## PtPd2Al (Fmmm)
DFT (r2SCAN) results
unit cell dimension a: 7.596 angstrom
cell parameter along the b axis: 7.688 angstrom
c: 8.018 angstrom

## (010) Pb2HgS2I2 surface (C2/m), 4.4 Å thick
HISS results
theoretical minimum direct band gap: 3.549 eV

## In2Ga2Se3Te (Pm), two-dimensional (2D) nanosheet, number of layers: 3
HISS results
remark: doubtful
ionization energy: 6.33 eV

## Sr2PdO4 (Pbam), substitutional chlorine on the oxygen site (ClO) (next to 1 Pd), 1/16 substitution
DFT-PBEsol results
net spin magnetization integrated over the cell: 1 μ_B
max. atomic spin moment ms: 0.313 μ_B

## Li2AgMnCl6 (P1), neutral vacancy on the lithium sublattice (VLi) (site 2 of 2), 30-atom supercell
DFT-PBEsol results
net spin magnetization integrated over the cell: 11 μ_B
max. atomic spin moment ms: 3.554 μ_B

## 3R-NbSe2 (R3m), Ta substituting for Nb, 14.3% Ta
DFT (r2SCAN) results
remark: doubtful: the cells may differ in a second way, such as a distortion that only some of them made, so their differences needn't come from the stated change
density of electronic states g(E) within roughly 0.4 eV on either side of the Fermi level: 0.656 states/eV per atom

## (100) ordered Mg0.5Zn0.5O surface (Pmma), 19.1 Å thick
vdW-DF2 results
ionization energy: 5.63 eV

## Na2ScSbSe4 (P2/m)
PET-OMat-S+D3(BJ) (machine-learned potential) results
isotropic shear modulus μ (Hill approximation): 30.06 GPa
E_VRH: 73.70 GPa
Poisson's ratio (Hill): 0.226
longitudinal wave speed cL in a polycrystal: 4.277 km/s
polycrystalline transverse sound velocity: 2.545 km/s
Debye temperature derived from elastic moduli: 292.3 K

## Zr3Se4Te2, two-dimensional (2D) nanosheet
hybrid DFT (HSE06) results
remark: doubtful
electron affinity (EA): 4.85 eV

## Sc2H2ClBr3 (P3m1), S substituting for Br (site 3 of 3), 1 in 12
rVV10 results
remark: doubtful: the moment doesn't fit the electron count, so bands are partly filled on this k-mesh
net spin magnetization integrated over the cell: 0.556 μ_B
max. atomic spin moment ms: 0.178 μ_B

## Y4Sc3 (I4/mmm)
DFT-PBEsol results
unit cell dimension a: 3.419 angstrom
c: 33.10 angstrom
density: 4.208 g/cm³
nearest-neighbor distance averaged over all atoms: 3.312 angstrom
minimum nearest-neighbour distance: 3.199 angstrom

## SrCo2Al9 (P6/mmm)
optB88-vdW results
density of electronic states g(E) within roughly 0.4 eV on either side of the Fermi level: 0.204 states/eV per atom

## (010) ordered Ta0.5Nb0.5Au surface (Cmm2), 4.2 Å thick
PET-OMat-S (machine-learned potential) results
E_surf: 1.53 J/m²

## Hf2TiC2 (C2/m), (001) surface, 11.7 Å film
DFT (r2SCAN) results
E_surf: 2.17 J/m²

## Mg2IrSi2 (P4/mbm), neutral silicon interstitial (Si_i), relative to the pure elements, supercell of 40 atoms
OFR2 results
remark: doubtful: it includes the strain energy of another functional's geometry
energy of formation: 0.58 eV

## La2Pd4InSi3 (P-4m2), substitutional platinum on the palladium site (PtPd) (site 3 of 3), 1/16 substitution
WC results
density of electronic states g(E) within roughly 0.4 eV on either side of the Fermi level: 0.571 states/eV per atom

## C3N2H4I (C2/m)
r2SCAN+D4 results
effective mass of electrons: 1.83 m₀

## LaYRhCu (F-43m), (110) surface, 12.3 Å film
r2SCAN+SOC results
work function φ: 2.82 eV

## Pd2Te, thin film exposing the (001) face, thickness ≈ 12 Å, Ag substituted for the outermost Pd
hybrid DFT (HSE06) results
density of electronic states g(E) within roughly 0.2 eV on either side of the Fermi level: 0.430 states/eV per atom

## ZrTa7C4 (P3m1)
MACE-MPA-0 (machine-learned potential) results
E_f: -0.62 eV/atom

## 1T-TaS2 (P-3m1), La substituting for Ta, 1 in 9
r2SCAN+D3(BJ)-ATM+SOC results
density of electronic states g(E) within roughly 0.4 eV on either side of the Fermi level: 0.461 states/eV per atom

## Ta3Al (Cmcm)
DFT (LDA) results
remark: doubtful: it includes the strain energy of another functional's geometry
E_f: -0.12 eV/atom
expt.: Ta3Al (phase not stated): formation enthalpy = -37.2 kJ/mol (298 K, Knudsen effusion mass spectrometry)

## MnNi6Sb (P-6m2), substitutional palladium on the nickel site (PdNi) (site 2 of 2), 1/18 substitution
DFT-PBEsol results
remark: not the ground state
unit cell dimension a: 5.131 angstrom
c: 4.154 angstrom
⟨dNN⟩ (dopant site, 12-fold coordination): 2.597 angstrom
relative change in volume per atom: 1.909 %

## paraguanajuatite (Bi2Se3), substitutional scandium on the bismuth site (ScBi), 1/14 substitution
mBEEF results
theoretical width of the largest electronic gap close to EF: 0.990 eV
theoretical ε(lowest unoccupied) − ε(highest occupied): 0.990 eV
expt.: undoped Bi2Se3 (quintuple-layer structure, R-3m): band gap = 0.3 eV (ARPES)

## L12 FePt3
DFT (LDA) results
net magnetization: 1.02 μB/atom
expt.: FePt3 (disordered, Fm-3m): saturation moment per atom = 1 μB (disordered by plastic deformation, 24.9 at.% Fe)

## La2Pd5Pt7Sb2 (Fmm2)
PET-MAD-S 1.6 (machine-learned potential) results
V/N: 17.6 Å3/atom

## (100) La3Pd2Si2N3 surface (I4/mmm), 7.7 Å thick
vdW-DF3-opt2 results
density of electronic states g(E) within roughly 0.2 eV on either side of the Fermi level: 0.552 states/eV per atom

## Pd3Au (I4/mmm)
hybrid DFT (HSE06) results
remark: doubtful: it includes the strain energy of another functional's geometry
E_f: -0.08 eV/atom

## Fe3Ga2 (R-3m)
DFT (r2SCAN) results
E_f: -0.06 eV/atom

## RuPtP (F-43m), (110) surface, 3.9 Å film
DFT (r2SCAN) results
E_surf: 1.91 J/m²

## Bi3SbO2S4 (Cm)
DFT-PBEsol results
effective mass of electrons: 0.25 m₀

## Ga5Al3P2As6 (Pm), neutral P vacancy (next to 2 Al and 2 Ga), 32-atom cell, from the pure elements
hybrid DFT (HSE06) results
remark: doubtful: it includes the strain energy of another functional's geometry
energy of formation: 3.82 eV